ScMgMo [P4/nmm] | r²SCAN | ratio of the two largest principal plasma energies (smaller/larger): 1 | solar-weighted absorptance of a planar surface: 37 % | visible light transmittance of a film 10 nm thick: 20 % | LSPR quality factor −ε′/ε″ (λ = 633 nm): 0.22 | R at 633 nm: 60 % | reflectance difference between polarizations at 633 nm: 2 points
CuGeSiP3 [Cm], (100) surface | r²SCAN | surface formation energy: 1.0 J m⁻²
FeRe3 [P6_3/mmc, no. 194] | r²SCAN (remark: the magnetic order is undecided) | largest atom-resolved magnetic moment: 2.27 μ_B | saturation magnetization: 0.37 T | absolute DOS spin polarization at E_F: 59 %
L12 Al3Nb | r²SCAN | spin polarization of the current (negative for minority spin): 0.00 % | ħω_p (minimum over directions): 5.74 eV | largest plasma energy ħω_p along any direction: 5.74 eV | resistivity–mean free path product: 10.0 10⁻¹⁶ Ω m² | ρλ along the best axis: 10.0 10⁻¹⁶ Ω m² | (ρλ)_max (worst axis): 10.0 10⁻¹⁶ Ω m²
PdTi2V [Fm-3m, no. 225] | r²SCAN | mass density: 6.81 g/cm3 | E_compound − E_competing phases: 89 meV per atom | E_coh per atom: 4.80 eV atom⁻¹ | Fermi-level density of states: 0.90 per eV per atom
BeMgTe2 [I-42d, no. 122] | r²SCAN | magnetic moment: 0.0 μB/atom
Cu2HgSiTe3Se [Cm] | r²SCAN | computed band-gap energy: 0.1 eV
rock-salt MgSe, temperature: 300, mass of: Se, mass: 32.0 | Boltzmann equation in r2SCAN, with Se's mass set to 32 | coherence fraction κ_C/(κ_P + κ_C) at 300 K from r2SCAN BTE calculations with one element's mass modified: 1.79 % | four-phonon scattering fraction for heat-carrying modes at 300 K from the Boltzmann transport equation with r2SCAN and an altered atomic mass for one element: 21.7 % | mean free path above which phonons carry half of the heat at 300 K (Boltzmann transport equation, r²SCAN, altered mass for one element): 15.0 nm | a-axis lattice thermal conductivity κ_lat at 300 K with mass substitution on one element (r2SCAN, phonon BTE): 10.93 W/(m·K) | b-axis lattice thermal conductivity at 300 K (BTE, r2SCAN) with the atomic mass of one element changed: 10.93 W/(m·K) | c-axis lattice thermal conductivity at 300 K from the Boltzmann transport equation in r2SCAN with the atomic mass of one element altered: 10.93 W/(m·K)
La4Sn2I3 [P-3m1] | r2SCAN+rVV10 | V/N: 38 Å³/atom
rhombohedral LiNbO3 [R3c, no. 161] | Boltzmann equation in r2SCAN | Wigner coherence term as a fraction of the total lattice thermal conductivity at 300 K (r2SCAN, Boltzmann transport): 10.13 % | ratio of the largest to the smallest principal lattice thermal conductivity at 300 K calculated with r2SCAN: 1.34 | minimum over directions of the r2SCAN lattice thermal conductivity (LTC) at 300 K: 4.12 W/(m·K) | mean relative phonon linewidth at 300 K (r2SCAN): 3.0 % | lattice thermal conductivity (κ_xx + κ_yy + κ_zz)/3 at 300 K (r2SCAN, BTE): 4.59 W/(m·K) [experiment: thermal conductivity 4.2 W/(m K) (300 K)]
FLiO3S [C2/m, no. 12] | r2SCAN+rVV10 | V/N: 12 Å³/atom [experiment: volume 13.50 Å³/atom (diffraction)]
Lu4S3 [R-3m, no. 166] | r²SCAN | phonon-limited resistivity at 300 K along the most conductive direction (r2SCAN): 55.88 μΩ cm
Ca2ZnGe2O7 [P-421m], (201) surface | r²SCAN | surface formation energy: 0.9 J m⁻²
Y3GaO6 [Cmc21] | PBE0 (remark: without LO-TO splitting) | ω_max(Γ): 685 cm^-1
α-Fe2O3 [R-3c] | r2SCAN+U | mass density: 5.23 g/cm3 | E_compound − E_competing phases: -110 meV per atom [experiment: density 5.26 g/cm³ (hematite, specific gravity)]
CoGaMn [I4mm, no. 107] | r²SCAN | formation energy: -0.3 eV atom⁻¹